Computed values

[SCAN] rock-salt aluminium nitride: cell volume per atom = 8 Å³/atom [observed: AlN (P63mc): volume 10.43 Å³/atom (diffraction)]
[SevenNet-l3i5 (machine-learned potential)] MgZnO2 (P3m1, trigonal): B_0 = 120 GPa
[PBE+D2] stishovite (silicon(IV) oxide), ε_[100] = -3%, uniaxial: mean clamped-ion dielectric constant = 3.446 [observed: unstrained SiO2 (phase not stated): electronic permittivity 2.37]
[DFT (r2SCAN)] Rb2Pd3Se4 (Fddd, orthorhombic), +1% axial strain along [010] at fixed cross-section: average nearest-neighbor distance ⟨d_NN⟩ = 2.741 Å, smallest first-neighbour distance of palladium = 2.469 Å, longest center-to-vertex distance in the Pd coordination polyhedron = 2.480 Å